DFT results

Within DFT (r2SCAN), hexagonal Mo3AsP2 [P-6m2, no. 187] (lattice fixed to that of Ta3AsP2) is found to have a bulk resistivity at room temperature of 19 μΩ·cm.

orthorhombic AgGeNO [Pmc21, no. 26] was studied in r²SCAN+D3(BJ)-ATM, where its effective mass of electrons equals 0.41 m_0.

triclinic TlGa3Te4S4 [P1, no. 1] was studied in N12 (remark: doubtful: the gap is so narrow that the bands may be inverted), where its effective mass of electrons equals 0.32 m_0.

Within r²SCAN+rVV10, rhombohedral Sn2Ge3Se2Te3 [R3m, no. 160] is found to have a calculated lowest direct band-gap energy E_dir of 0.501 eV.

trigonal BaSi2 [P-3m1] was studied in hybrid DFT (HSE06), where its average volume per atom equals 25 Å^3/atom. Experiment gives it a volume of 25.20 Å³/atom (diffraction).

Within DFT (r2SCAN), orthorhombic zinc metagermanate [Amm2, no. 38] (uniaxial [010] strain of +0.8%) is found to have a d_max from Ge to its first coordination shell of 1.809 Å and a mean lateral strain ε_lat of -0.290 %.

Within DFT (r2SCAN), tetragonal TaAu [P4/nmm, no. 129] is found to have a lowest q = 0 optical phonon frequency ν_opt (minus sign if imaginary) of 47.13 cm⁻¹.

monoclinic MgVO2 [C2/m, no. 12] (uniaxial [100] strain of +2%) was studied in HSE06+BSE, where its binding energy Eb of the lowest-energy direct exciton equals 2.836 eV.

Within AM05, C38-type manganese aluminum germanide is found to have a net magnetization of 0.7 Bohr magnetons per atom. Experimentally, MnAlGe (P4/nmm) has a saturation moment per atom of 0.567 μB (Cu2Sb type, spontaneous moment).

orthorhombic TaTi2Fe3Co3Si3 [Imm2, no. 44] was studied in DFT-PBEsol, where its enthalpy of mixing ΔH_mix from the F-43m end members TiFeCoSi and TaFeCoSi equals 2.724 meV/atom, its isotropic Poisson ratio (VRH) equals 0.329, its longitudinal wave velocity of the polycrystalline aggregate equals 6.602 km s⁻¹, its transverse wave speed cT in a polycrystalline solid equals 3.331 km s⁻¹ and its Debye temperature from elastic wave velocities equals 490.7 K.

rock-salt lead monoselenide [Fm-3m, no. 225] ([111] axis strained by -3.6%, remaining dimensions unchanged) was studied in DFT-PBEsol, where its strain energy equals 9.182 meV/atom and its axial stress under uniaxial loading (tensile positive) equals -2.873 GPa.

Within DFT (r2SCAN), trigonal WTi5N3 [P3m1, no. 156] (lattice fixed to that of WMo5N3) is found to have a N(E) within ~0.2 eV of EF of 0.884 states/eV per atom.